Q: What does GGA-PBE give for a sheet of PtTe₂ (platinum ditelluride) (uniaxially strained by +1.5% along a shortest lattice vector)?
A: The hole conductivity effective mass (directional harmonic mean) is 0.505 m_e, the strain-induced change in total energy is 1.757 meV atom⁻¹ and the uniaxial stress as force per unit width (positive for tension) is 0.876 N/m.

Q: What does GGA-PBEsol give for In₃GaAs₄ [P-43m, #215] (lattice fixed to that of In₃GaP₄)?
A: The calculated smallest direct gap is 0.364 eV.
Experiment gives unstrained In3GaAs4 (alloy, F-43m) a band gap of 0.57 eV (13 K, photoluminescence).

Q: What does GGA-PBE give for K₂TaNbO₆ [P4/mmm, #123] (-2.4% strain applied along the [001] axis)?
A: The strain-induced change in total energy is 9.532 meV atom⁻¹ and the applied uniaxial stress (σ > 0 for tension) is -10.14 GPa.

Q: What does GGA-PBE give for MnFePdNi₅ [Amm2, #38] (-3.6% strain applied along the [010] axis)?
A: The net magnetization is 1.22 Bohr magnetons per atom.

Q: What does GGA-PBE give for NbW2 [I4/mmm] (+0.8% biaxial strain in the (001) plane)?
A: The strain perpendicular to the (001) plane is -0.657 %.

Task: estimate the PET-MAD-S 1.6 (machine-learned potential) result for SnPbSSe [R3m, #160].
Answer: volume per atom 27.1 Å^3/atom

Task: estimate the r²SCAN result for ScGa₂Al₃N₆ [C2/m, #12].
Answer: average nearest-neighbor distance at the 6-coordinate Al site 2.050 Å

Task: estimate the rSCAN result for fluorite-type PtGa₂ [Fm-3m, #225].
Answer: calculated Eg 0.00 eV
In the lab, it shows a band gap of 0 eV (CaF2 type, a metal, no gap).

Task: estimate the PBE+U result for Sr₂NiIn₂O₆ [Cmce, #64].
Answer: net magnetization 0.15 Bohr magnetons per atom

Task: estimate the TASK result for Ge₂SbS₂I₃ [Cmcm, #63] (P = 2 GPa).
Answer: calculated Eg 1.35 eV

Task: estimate the MACE-MPA-0 (machine-learned potential) result for Pb4S2SeTe [R3m].
Answer: bulk modulus K 44 GPa

Task: estimate the GGA-PBEsol result for Ta₃SbO₁₀ [Pm, #6] (+1.6% strain applied along the [100] axis).
Answer: lattice constant a 5.369 Å, unit cell dimension b 3.546 Å, c-axis length 12.38 Å, density 5.810 g/cm^3, average distance from each atom to its closest neighbor 1.880 Å and smallest first-neighbour distance of oxygen 1.823 Å

Q: What does r²SCAN give for CoNi₂Si₆ [Immm, #71] (uniaxial [010] strain of +2%, laterally clamped)?
A: The average distance from each atom to its closest neighbor is 2.316 Å, the smallest first-neighbour distance of cobalt is 2.308 Å and the first-shell Co bond distance (max.) is 2.317 Å.

Q: What does WC give for chalcopyrite CuGaSe2 [I-42d]?
A: The volume per atom is 21.7 Å^3/atom.
Experiment gives it a volume of 21.76 Å³/atom (293 K, diffraction).

Task: estimate the PBE+D3(BJ) result for 1T-tantalum(IV) selenide [P-3m1, #164] (-2.25% (0001) biaxial strain, out-of-plane dimension fixed).
Answer: average distance from each atom to its closest neighbor 2.581 Å, smallest first-neighbour distance of selenium 2.581 Å and first-shell Se bond distance (max.) 2.581 Å

Q: What does GGA-PBEsol give for C14 TaMn₂ (biaxial ε∥ = -2%, (10-10) plane)?
A: The DOS within ~0.4 eV of EF is 1.388 states/eV per atom, the strain-induced change in total energy is 12.63 meV atom⁻¹ and the ⟨σ∥⟩ (tension positive) is -8.306 GPa.

Q: What does MEAM (force field) give for CoFe [Pmm2, #25] (biaxial ε∥ = -2%, (001) plane)?
A: The volume per atom is 11.2 Å^3/atom.
In the lab, unstrained CoFe (Pm-3m) shows a volume of 11.66 Å³/atom (diffraction).

Q: What does GGA-PBE give for LiRhPtBi [F-43m] (at 3 GPa)?
A: The volume per atom is 16.6 Å^3/atom.

Q: What does PET-OMat-S (machine-learned potential) give for W₃Ru₂Si₁₀ [C2/m, #12]?
A: The volume per atom is 13.6 Å^3/atom.

Q: What does GFN1-xTB (tight binding) give for HfTi₅N₆ [P-1, #2] (biaxial ε∥ = -1.2%, (100) plane)?
A: The volume per atom is 9.2 Å^3/atom.

Task: estimate the AM05 result for PdNi₂ [Immm, #71] (-0.75% strain applied along the [001] axis).
Answer: net magnetization 0.58 Bohr magnetons per atom

Task: estimate the r²SCAN result for NiGeAs [F-43m, #216].
Answer: DOS within ~0.2 eV of EF 0.537 states/eV per atom and average electron speed at the Fermi level 6.598 10⁵ m/s

Task: estimate the PET-OMAD-S (machine-learned potential) result for WPO₅ [Pnma, #62].
Answer: volume per atom 14.2 Å^3/atom
When WPO5 (Pna21) is measured, the volume is 13.67 Å³/atom (diffraction).

Q: What does vdW-DF2 give for Au₅Cu₃Sn₈ [P2/m, #10] (-1% strain applied along the [001] axis)?
A: The DOS within ~0.4 eV of EF is 0.452 states/eV per atom.